Simulation summary

Compound	Space group	System	Theory	Remark	Result	measured
Sr2TeSeV4O16	C2/m	+0.5% uniaxial strain along [100]	HSE06	-	calculated band gap 2.44 eV	-
Mo3CrAl2C2	P3m1	-	vdW-DF	-	density of states within about 0.2 eV of the Fermi level 0.643 states/eV per atom	-
Cu5Pt4Co3	P3m1	on the lattice of Co3Ag4Cu5	r²SCAN+rVV10	-	net magnetic moment 0.51 μB/atom	-
Ga3Ag2Ca	P6/mmm	-	PET-OMAD-S (machine-learned potential)	-	formation energy -0.29 eV/atom	-
AlB2-type tantalum diboride	-	-1.5% biaxial strain in the (10-10) plane	PBEsol+SOC	-	density of states within about 0.2 eV of the Fermi level 0.320 states/eV per atom; mean Fermi velocity 8.715 10⁵ m/s	-
CdGePSb	P1	P1 order with 58% unlike pairs	HSE06	doubtful: it includes the strain energy of another functional's geometry	energy relative to the I212121 order -8.774 meV/atom	-
NiZrO3	R-3	on the lattice of NiTiO3	r2SCAN	-	net magnetic moment 0.40 μB/atom	-
Cu2InAlS2TeSe	P1	-	PBEsol	-	volume 22.2 Å³/atom	-
ZnPo	P63mc	-	HSE06	-	longitudinal speed of sound in a polycrystal 3.028 km/s; transverse speed of sound in a polycrystal 1.620 km/s; elastic Debye temperature 169.6 K	-
Al2CuIr2MnZr2	Fmm2	-	r2SCAN	-	density of states within about 0.4 eV of the Fermi level 0.419 states/eV per atom; energy relative to the P-4m2 order with 100% unlike pairs 52.79 meV/atom	-
In6NP4As	P3m1	-	PBEsol	without LO-TO splitting	highest zone-center phonon frequency 485 cm-1	-
NbLa2LiO6	P21/c	-2.4% biaxial strain in the (001) plane	SevenNet-0 (machine-learned potential)	-	energy relative to the unstrained cell 7.352 meV/atom; mean in-plane stress, positive in tension -3.740 GPa	-
YbMn2Ge2	I4/mmm	-	r2SCAN	not the ground state	volume 18.7 Å³/atom	volume = 17.89 Å³/atom (diffraction)
manganese selenate	Cmcm	-2.25% biaxial strain in the (001) plane	LDA	-	net magnetic moment 0.83 μB/atom	-
Fe3Pt12Cu	P4/mmm	-	PBEsol	not the ground state	volume 14.3 Å³/atom	-
FeSbP	Pmn21	on the lattice of RuSbP	rSCAN	-	calculated band gap 0.00 eV	-
Al3Ga4P4As3	Imm2	-	PBEsol	-	volume 21.3 Å³/atom	-
Al2GaIn5N2P6	Cm	+2% uniaxial strain along [001]	r2SCAN	-	lattice constant a 25.57 Å; lattice constant b 3.868 Å; lattice constant c 6.899 Å; density 4.460 g/cm³; mean distance to the nearest neighbour 2.296 Å; shortest distance from In to its first shell of neighbours 2.168 Å	-
Fe4EuCaSi4	Cmmm	-	HSE06	-	calculated band gap 0.00 eV	-
SnFe5	P-3m1	-	v2-sregTM	-	density of states within about 0.2 eV of the Fermi level 0.682 states/eV per atom; spin polarisation near the Fermi level -27.00 %; largest spin moment on one atom 2.478 μB	-
CuSnCl3	Pm	-	TASK	-	calculated smallest direct gap 2.803 eV	-
Mg3Hg2SSe4	R3m	+1.6% uniaxial strain along [0001]	MS0	-	calculated smallest direct gap 0.401 eV	-
In5Au6	C2/m	-	MACE-MPA-0 (machine-learned potential)	without LO-TO splitting	highest zone-center phonon frequency 157 cm-1	-
AlYZn2	Fm-3m	-	r2SCAN	-	Poisson's ratio (Hill average) 0.374; longitudinal speed of sound in a polycrystal 4.401 km/s; transverse speed of sound in a polycrystal 1.975 km/s; elastic Debye temperature 252.6 K	-
SiBr3	R-3	on the lattice of SiI3	TASK	doubtful	mean electron effective mass 3.65 m_e	-
Li8Si	I4/mmm	-	r2SCAN	-	volume 17.3 Å³/atom	-
Al3PdRh2Hf3	P-62m	-	MS-B86bl	-	density of states within about 0.2 eV of the Fermi level 0.454 states/eV per atom	-
Ta2O5	Cmmm	+5.4% shear strain between [001] and [100]	optB88-vdW	-	calculated band gap 2.22 eV	unstrained Ta2O5 (Amm2): band gap = 4.0 eV (powder, diffuse reflectance)
ordered Fe3Ga0.5In0.5	P4/mmm	-	r2SCAN	-	density of states within about 0.2 eV of the Fermi level 0.516 states/eV per atom; spin polarisation near the Fermi level -33.60 %; shear modulus (Hill average) 49.46 GPa; Young's modulus (Hill average) 132.8 GPa; elastic constant C11 156.5 GPa; elastic constant C12 132.3 GPa	-
Ni9FeTi2	P4/mmm	-	SOGGA	-	calculated band gap 0.00 eV	-
AlZnNSe	R3m	-	r2SCAN	-	elastic constant C44 42.31 GPa; Poisson's ratio (Hill average) 0.283; longitudinal speed of sound in a polycrystal 6.208 km/s; transverse speed of sound in a polycrystal 3.415 km/s; elastic Debye temperature 453.9 K	-
Cd4Se2STe	P1	P1 order with 80% unlike pairs	SCAN	-	mean electron effective mass 0.09 m_e	-